Computed values

ordered InSe0.5S0.5 (R3m)
functional: PBE+D3(BJ)
calculated smallest direct gap: 0.569 eV

ordered ZnS0.5Se0.5 (P3m1), (11-20) surface, film thickness 9.9 Å
functional: HSE06+D3(BJ)-ATM
calculated smallest direct gap: 3.153 eV

HfSiO4 (Cmmm)
functional: MS2
calculated smallest direct gap: 2.133 eV

Ba2BiTaO6 (C2/m), (010) surface, 12.1 Å film
functional: GGA-PBEsol
calculated smallest direct gap: 2.503 eV
lab value: Ba2BiTaO6 (R-3): band gap 3.2 eV (film, 40 nm, optical absorption)